Computed values

Experiment gives CaAs (P-62m) a volume of 26.39 Å³/atom (diffraction). We ran r2SCANh on CaAs (P-62m) and found that its volume per atom is 26 Å^3/atom.
We ran DFT (r2SCAN) on Ag3Ir4O14 (R-3m) and found that its crystal density is 8.63 g/cm3, its energy relative to competing phases is 58 meV/atom, its E_coh per atom is 4.21 eV per atom and its N(EF) is 0.53 per eV per atom.